Computed values

| compound | symmetry | system | method | relative weight of the Wigner coherence term in κ_lat at 300 K (BTE with an ML interatomic potential) [%] | fraction of the scattering of heat-carrying phonons arising from four-phonon (4ph) processes at 300 K in a Boltzmann transport calculation with a machine learning interatomic potential (MLIP) [%] | cutoff MFP giving half of the total lattice thermal conductivity at 300 K by the BTE with a machine-learned force field [nm] | a-axis lattice thermal conductivity at 300 K (BTE, machine-learned potential) [W/m-K] | b-axis lattice thermal conductivity at 300 K (machine-learned interatomic potential, phonon BTE) [W/m-K] | MLIP-based BTE lattice thermal conductivity along c at 300 K [W/m-K] | measured |
|---|---|---|---|---|---|---|---|---|---|---|
| chalcopyrite AgInTe2 | - | temperature: 300 | Boltzmann equation in PET-MAD, on a structure that the potential relaxed and DFT didn't | 5.09 | 28.9 | 124.3 | 1.77 | 1.77 | 1.82 | thermal conductivity = 0.8 W/(m K) (chalcopyrite, polycrystal, total thermal conductivity), thermal conductivity = 1.57 W/(m K) (polycrystal, 295 K, less the electrons' part, laser flash) |
| CaGa2P2 | P63/mmc | temperature: 300 | Boltzmann equation in PET-MAD, on a structure that the potential relaxed and DFT didn't | 2.13 | 5.0 | 34.7 | 9.11 | 9.11 | 7.44 | - |